First-principles data

| Compound | Space group | Theory | Cell volume per atom [A^3/atom] | observed |
|---|---|---|---|---|
| RuNi7Si4 | C2/m | GGA-PBEsol | 11 | - |
| Ti$_{2}$Cl$_{3}$I$_{3}$ | Pm | optB88-vdW | 30 | - |
| Li2In5Ag | I4/mmm | PET-OMat-S (machine-learned potential) | 22 | - |
| TaVRu$_{2}$ | P4/mmm | r²SCAN | 15 | - |
| wolframite indium tantalate | - | r2SCAN+rVV10 | 12 | volume = 11.98 Å³/atom (diffraction) |
| NbTiO$_{4}$ | Cmmm | MACE-MPA-0 (machine-learned potential) | 12 | - |
| ZrP2 | Pnma | PET-OMat-S (machine-learned potential) | 17 | volume = 16.69 Å³/atom (diffraction) |
| alpha-rhodium(III) oxide | - | GGA-PBE | 11 | - |